{"compound": "Hf₄Pd₄TlInSb₂", "space_group": "I-4", "method": "PET-OMat-S+D3(BJ) (machine-learned potential)", "cell volume per atom [Å^3/atom]": 20.9}
{"compound": "Rh₅Pd", "space_group": "P-3m1", "method": "MACE-MPA-0 (machine-learned potential)", "cell volume per atom [Å^3/atom]": 14.3}
{"compound": "Sr3Ta2TiO9", "space_group": "P-3m1", "method": "HSE06 hybrid DFT", "cell volume per atom [Å^3/atom]": 12.7}
{"compound": "calcium hafnium sulfide", "space_group": "R-3", "method": "HSE06 hybrid DFT", "cell volume per atom [Å^3/atom]": 23.6}
{"compound": "Au₂AgPd₂Zn₂", "space_group": "C2/m", "method": "r2SCAN meta-GGA", "cell volume per atom [Å^3/atom]": 15.6}
{"compound": "C₁₆H₁₁ClO", "space_group": "P1", "method": "rVV10", "cell volume per atom [Å^3/atom]": 9.9, "experiment": "volume = 10.22 Å³/atom (100 K, diffraction)"}
{"compound": "thortveitite (scandium disilicate)", "method": "r2SCAN meta-GGA", "cell volume per atom [Å^3/atom]": 11.6, "experiment": "volume = 11.47 Å³/atom (diffraction)"}
{"compound": "potassium cyanide", "space_group": "R3m", "method": "DFT (PBEsol)", "cell volume per atom [Å^3/atom]": 18.7}
{"compound": "Ge₂SSe", "space_group": "P4/mmm", "method": "DFT (PBEsol)", "cell volume per atom [Å^3/atom]": 20.3}
{"compound": "Cd₅Hg₂STe₆", "space_group": "Cm", "system": "+2.4% (001) biaxial strain", "method": "DFT (PBEsol)", "cell volume per atom [Å^3/atom]": 33.1}
{"compound": "HfZrCN", "space_group": "P4mm", "method": "SCAN", "cell volume per atom [Å^3/atom]": 12.2}
{"compound": "Sn3GeSe4", "space_group": "R3m", "system": "-0.5% uniaxial strain along [0001]", "method": "r2SCAN meta-GGA", "cell volume per atom [Å^3/atom]": 27.1}
{"compound": "La8As4Sb3P", "space_group": "I4/mmm", "system": "+4.5% uniaxial strain along [001]", "method": "DFT (PBEsol)", "cell volume per atom [Å^3/atom]": 31.3}
{"compound": "CaMg₂S₃", "space_group": "Immm", "method": "r2SCAN meta-GGA", "cell volume per atom [Å^3/atom]": 19.5}
{"compound": "silicon phosphide", "space_group": "Pnnm", "system": "P = 8 GPa", "method": "TM", "cell volume per atom [Å^3/atom]": 15.7, "experiment": "SiP (Cmc21) at ambient pressure: volume = 20.64 Å³/atom (293 K, diffraction)"}
{"compound": "Ni₂FeCo", "space_group": "I-4m2", "method": "MEAM (force field)", "cell volume per atom [Å^3/atom]": 11.3}